{"compound": "NaMgF3", "space_group": "#62", "method": "r2SCAN+rVV10", "volume [Å³ per atom]": 11.0, "measured": "volume = 11.25 Å³/atom (250 K, diffraction)"}
{"compound": "OsSe2", "space_group": "#205", "method": "HSE06+D3", "volume [Å³ per atom]": 16.9, "measured": "volume = 17.52 Å³/atom (diffraction)"}
{"compound": "NdIr2", "space_group": "Fd-3m", "method": "HSEsol", "volume [Å³ per atom]": 18.0, "measured": "volume = 18.33 Å³/atom (diffraction)"}
{"compound": "olivine LiMgPO4", "method": "hybrid DFT (HSE06)", "volume [Å³ per atom]": 10.0, "measured": "volume = 10.05 Å³/atom (diffraction)"}